Simulation summary

Formula & Symmetry & System & Theory & Remark & Result & experiment \\
\hline
CuAu-type InCuS2 & - & +0.5% uniaxial strain parallel to [110] & rMS-RPBEl & doubtful: the gap is so narrow that the bands may be crossed or inverted & calculated smallest direct gap 0.139 eV & unstrained InCuS2 (I-42d): band gap = 1.5 eV (optical absorption and thermoreflectance) \\
CdPb2Br6 & P-31m & -1.5% uniaxial strain parallel to [11-20] & DSH & - & calculated smallest direct gap 4.391 eV & - \\
SnCdO3 & R32 & in the unit cell of ZnSnO3 & PBEsol+D3(BJ) & - & calculated smallest direct gap 0.830 eV & unstrained SnCdO3 (Pnma): band gap = 3.0 eV (powder) \\
BiHfLaO6 & P312 & - & HSE12s & - & calculated smallest direct gap 3.734 eV & - \\
LiNaGeTeO6 & R3 & under biaxial strain of -1% in the (0001) plane & DFT-HSE06 & - & calculated smallest direct gap 5.559 eV; energy relative to the unstrained cell 2.885 meV/atom; mean in-plane stress, positive in tension -3.649 GPa & - \\
BaSr3Zr4O12 & P-42m & -0.5% biaxial strain in the (001) plane & PBE0 & - & calculated smallest direct gap 5.911 eV & - \\
VTaO5 & Pmc21 & under biaxial strain of +4.5% in the (001) plane & DFT-HSE06 & - & calculated smallest direct gap 2.866 eV & - \\
ScLu3O6 & R-3 & - & RS-DDH & - & calculated smallest direct gap 6.495 eV & - \\
C14H8Se2 & Pbca & at 1 GPa & HISS & - & calculated smallest direct gap 3.432 eV; hole mass (harmonic mean over directions) 1.280 m_e & - \\
C8O4Te2 & Pca21 & - & HSE06+D3(BJ) & - & calculated smallest direct gap 2.043 eV; hole mass (harmonic mean over directions) 1.827 m_e & - \\
Be2F3I & Cm & - & DD-RSH-CAM & - & calculated smallest direct gap 8.542 eV & - \\
Ba2KRbP2 & P-4m2 & - & DFT-r2SCAN & - & calculated smallest direct gap 1.389 eV & - \\